{"compound": "Cs₂TlBiBr₆", "space_group": "Fm-3m, no. 225", "method": "PBE", "unit-cell parameter a [Å]": 12.09, "density ρ [g/cm³]": 4.357, "mean NN distance [Å]": 3.186, "minimum distance from Cs to its nearest neighbors [Å]": 4.276, "first-shell Cs bond distance (max.) [Å]": 4.276}
{"compound": "CaGa₂P₂", "space_group": "P6₃/mmc, no. 194", "method": "PBE", "unit-cell parameter a [Å]": 3.869, "c-axis lattice parameter [Å]": 16.53, "density ρ [g/cm³]": 3.741, "mean NN distance [Å]": 2.544, "minimum distance from Ca to its nearest neighbors [Å]": 2.928, "first-shell Ca bond distance (max.) [Å]": 2.928, "experimental value": "a = 3.824, c = 16.393 Å (hexagonal, single crystal, 200 K), density = 3.853 g/cm³ (hexagonal, single crystal, 200 K, X-ray density)"}
{"compound": "Mn2CoP", "space_group": "I-4", "method": "PBE", "unit-cell parameter a [Å]": 9.113, "c-axis lattice parameter [Å]": 4.498}
{"compound": "CsVOF₄", "space_group": "Pnma, no. 62", "method": "PBE+U", "unit-cell parameter a [Å]": 5.679, "b-axis length [Å]": 6.487, "c-axis lattice parameter [Å]": 14.38, "experimental value": "a = 5.484, b = 6.342, c = 14.034 Å (diffraction, on the paper's own axes)"}
{"compound": "GeSi₃C₃Sn", "space_group": "R3m, no. 160", "method": "rev-vdW-DF2", "unit-cell parameter a [Å]": 3.094, "c-axis lattice parameter [Å]": 41.08, "density ρ [g/cm³]": 4.560, "mean NN distance [Å]": 2.011}
{"compound": "NiAs-type TiAs", "space_group": "P6₃/mmc, no. 194", "system": "(0001) in-plane biaxial strain of -0.8%", "method": "PBEsol", "unit-cell parameter a [Å]": 3.583, "c-axis lattice parameter [Å]": 6.122, "density ρ [g/cm³]": 5.992, "mean NN distance [Å]": 2.573, "minimum distance from As to its nearest neighbors [Å]": 2.573, "first-shell As bond distance (max.) [Å]": 2.573, "experimental value": "unstrained TiAs (β, NiAs type, P63/mmc): a = 3.64, c = 6.15 Å"}
{"compound": "BaSr₃Al₂Nb₂O₁₂", "space_group": "I4mm, no. 107", "method": "r2SCAN", "unit-cell parameter a [Å]": 5.590, "c-axis lattice parameter [Å]": 15.68, "density ρ [g/cm³]": 5.639, "mean NN distance [Å]": 2.094}
{"compound": "CrPCl", "space_group": "P-6m2, no. 187", "method": "rev-vdW-DF2", "unit-cell parameter a [Å]": 3.477, "c-axis lattice parameter [Å]": 11.54, "density ρ [g/cm³]": 3.256, "mean NN distance [Å]": 2.397, "minimum distance from P to its nearest neighbors [Å]": 2.239, "first-shell P bond distance (max.) [Å]": 2.299}
{"compound": "VNb2TaC4", "space_group": "R3m", "system": "+1% uniaxial strain along [0001]", "method": "PBE", "unit-cell parameter a [Å]": 3.117, "c-axis lattice parameter [Å]": 30.68, "density ρ [g/cm³]": 8.986, "mean NN distance [Å]": 2.195, "minimum distance from V to its nearest neighbors [Å]": 2.138, "first-shell V bond distance (max.) [Å]": 2.158}
{"compound": "Eu₂Cd₂SiP", "space_group": "Pmmn, no. 59", "method": "PBE+U", "unit-cell parameter a [Å]": 4.257, "b-axis length [Å]": 14.80, "c-axis lattice parameter [Å]": 9.608}
{"compound": "CrRhGe", "space_group": "Ima2, no. 46", "method": "PBE", "unit-cell parameter a [Å]": 7.190, "b-axis length [Å]": 11.30, "c-axis lattice parameter [Å]": 6.557}
{"compound": "HfZrO₄", "system": "atomically thin sheet", "method": "PBEsol", "unit-cell parameter a [Å]": 3.228, "b-axis length [Å]": 5.593, "mean NN distance [Å]": 2.089, "geometric thickness (center to center of the outermost atoms) [Å]": 1.920, "minimum distance from O to its nearest neighbors [Å]": 2.083, "first-shell O bond distance (max.) [Å]": 2.110}
{"compound": "SnPt₂S₆", "system": "atomically thin sheet", "method": "r2SCAN", "unit-cell parameter a [Å]": 3.584, "b-axis length [Å]": 18.53, "mean NN distance [Å]": 2.408, "geometric thickness (center to center of the outermost atoms) [Å]": 2.813}
{"compound": "SnCSi₂O₈", "space_group": "P3m1, no. 156", "method": "PBEsol", "unit-cell parameter a [Å]": 5.279, "c-axis lattice parameter [Å]": 8.689, "density ρ [g/cm³]": 2.493, "mean NN distance [Å]": 1.533, "minimum distance from O to its nearest neighbors [Å]": 1.368, "first-shell O bond distance (max.) [Å]": 1.614}
{"compound": "BaCaTi₂O₆", "space_group": "P4/mmm, no. 123", "system": "[110] axis strained uniaxially by +1%", "method": "r2SCAN", "unit-cell parameter a [Å]": 3.946, "c-axis lattice parameter [Å]": 7.828, "density ρ [g/cm³]": 5.028, "mean NN distance [Å]": 2.108, "minimum distance from Ba to its nearest neighbors [Å]": 2.773, "first-shell Ba bond distance (max.) [Å]": 2.855}
{"compound": "PtNiGeSi", "space_group": "P21", "system": "+1% biaxial strain in the (100) plane", "method": "PBEsol", "unit-cell parameter a [Å]": 4.859, "b-axis length [Å]": 4.590, "c-axis lattice parameter [Å]": 5.070, "density ρ [g/cm³]": 10.58, "mean NN distance [Å]": 2.404, "minimum distance from Ge to its nearest neighbors [Å]": 2.466}
{"compound": "Mg4ZnO5", "space_group": "R-3m", "system": "+1.5% biaxial strain in the (10-10) plane", "method": "PBE", "unit-cell parameter a [Å]": 3.015, "c-axis lattice parameter [Å]": 37.49, "density ρ [g/cm³]": 4.051, "mean NN distance [Å]": 2.122, "minimum distance from Zn to its nearest neighbors [Å]": 2.139, "first-shell Zn bond distance (max.) [Å]": 2.199}
{"compound": "hcp Cd", "space_group": "P6₃/mmc, no. 194", "system": "(0001) in-plane biaxial strain of +1%", "method": "PBE", "unit-cell parameter a [Å]": 3.066, "density ρ [g/cm³]": 8.155, "mean NN distance [Å]": 3.066, "minimum distance from Cd to its nearest neighbors [Å]": 3.066, "experimental value": "unstrained Cd (hcp, P63/mmc): a = 2.979, c = 5.616 Å (polycrystal, 298 K, powder x-ray diffraction), density = 8.642 g/cm³ (298 K, X-ray)"}
{"compound": "AuAgGa2", "space_group": "Fm-3m", "system": "at 6 GPa", "method": "PBE", "unit-cell parameter a [Å]": 6.465, "density ρ [g/cm³]": 10.92, "mean NN distance [Å]": 2.799, "minimum distance from Ag to its nearest neighbors [Å]": 2.799, "first-shell Ag bond distance (max.) [Å]": 2.799, "relative volume change [%]": -6.824}
{"compound": "BeSnCTe", "space_group": "R3m", "method": "rev-vdW-DF2", "unit-cell parameter a [Å]": 3.194, "c-axis lattice parameter [Å]": 24.62, "density ρ [g/cm³]": 6.124, "mean NN distance [Å]": 2.111}
{"compound": "PtFe", "space_group": "R-3m, no. 166", "method": "PBE", "unit-cell parameter a [Å]": 2.728, "c-axis lattice parameter [Å]": 13.14, "density ρ [g/cm³]": 14.76, "mean NN distance [Å]": 2.698, "minimum distance from Fe to its nearest neighbors [Å]": 2.698, "first-shell Fe bond distance (max.) [Å]": 2.728, "experimental value": "PtFe (tetraferroplatinum, tetragonal, P4/mmm): density = 15.16 g/cm³"}
{"compound": "CrMn₄In", "space_group": "P6₃mc, no. 186", "method": "PBE", "unit-cell parameter a [Å]": 4.730, "c-axis lattice parameter [Å]": 7.915}
{"compound": "CaCu5-type YNi₅", "method": "PBEsol", "unit-cell parameter a [Å]": 4.809, "c-axis lattice parameter [Å]": 3.898, "density ρ [g/cm³]": 8.134, "mean NN distance [Å]": 2.457, "minimum distance from Y to its nearest neighbors [Å]": 2.776, "first-shell Y bond distance (max.) [Å]": 3.095, "experimental value": "a = 4.879 Å (CaCu5 type, powder, 293 K, X-ray diffraction), density = 7.76 g/cm³ (CaCu5 type, X-ray density from lattice constants)"}
{"compound": "WReS4", "system": "sheet, +1% uniaxial strain in its plane, at right angles to a shortest lattice vector", "method": "LDA", "unit-cell parameter a [Å]": 3.060, "b-axis length [Å]": 5.468, "mean NN distance [Å]": 2.367, "geometric thickness (center to center of the outermost atoms) [Å]": 3.274, "minimum distance from S to its nearest neighbors [Å]": 2.353, "first-shell S bond distance (max.) [Å]": 2.433}
{"compound": "Ga₈SeS₇", "space_group": "P3m1, no. 156", "system": "P = 0.5 GPa", "method": "PBE+D3(BJ)", "unit-cell parameter a [Å]": 3.600, "c-axis lattice parameter [Å]": 30.65, "density ρ [g/cm³]": 4.156, "mean NN distance [Å]": 2.353, "minimum distance from Ga to its nearest neighbors [Å]": 2.342, "first-shell Ga bond distance (max.) [Å]": 2.443}
{"compound": "TiVO₄", "space_group": "Pc, no. 7", "system": "[001] axis strained uniaxially by +0.5%", "method": "PBE", "unit-cell parameter a [Å]": 5.499, "b-axis length [Å]": 4.596, "c-axis lattice parameter [Å]": 5.483, "density ρ [g/cm³]": 4.313, "mean NN distance [Å]": 1.850, "minimum distance from V to its nearest neighbors [Å]": 1.841}
{"compound": "Ti₂InN MAX phase", "method": "PBEsol", "unit-cell parameter a [Å]": 3.053, "c-axis lattice parameter [Å]": 13.90, "density ρ [g/cm³]": 6.647, "mean NN distance [Å]": 2.299, "experimental value": "a = 3.07, c = 13.97 Å (hexagonal), density = 6.54 g/cm³ (hexagonal, X-ray density)"}
{"compound": "In₂GaAlN₄", "space_group": "P3m1, no. 156", "method": "PBEsol", "unit-cell parameter a [Å]": 3.336, "c-axis lattice parameter [Å]": 21.84, "density ρ [g/cm³]": 6.033, "mean NN distance [Å]": 1.992}
{"compound": "Cr3Si-type Ti₃Hg", "method": "r2SCAN", "unit-cell parameter a [Å]": 5.176, "density ρ [g/cm³]": 8.243, "mean NN distance [Å]": 2.664, "experimental value": "a = 5.189 Å (γ, Cr3Si type)"}
{"compound": "InAlP2", "space_group": "P-4m2", "system": "+1% biaxial strain in the (001) plane", "method": "PBEsol", "unit-cell parameter a [Å]": 4.051, "c-axis lattice parameter [Å]": 11.21, "density ρ [g/cm³]": 3.680, "mean NN distance [Å]": 2.444, "minimum distance from Al to its nearest neighbors [Å]": 2.393, "first-shell Al bond distance (max.) [Å]": 2.404}
{"compound": "RuNbO₄", "space_group": "Cmmm, no. 65", "method": "LDA", "unit-cell parameter a [Å]": 6.444, "b-axis length [Å]": 6.542, "c-axis lattice parameter [Å]": 3.077, "density ρ [g/cm³]": 6.604, "mean NN distance [Å]": 1.981, "minimum distance from Ru to its nearest neighbors [Å]": 1.976}
{"compound": "Li4TeO5", "space_group": "P-1", "system": "-4.5% biaxial strain in the (010) plane", "method": "PBEsol", "unit-cell parameter a [Å]": 4.881, "b-axis length [Å]": 5.316, "c-axis lattice parameter [Å]": 7.417, "density ρ [g/cm³]": 4.490, "mean NN distance [Å]": 1.931, "minimum distance from Li to its nearest neighbors [Å]": 1.945, "experimental value": "Li4TeO5 (P-1): a = 5.175, b = 7.749, c = 5.098 Å (diffraction, on the paper's own axes)"}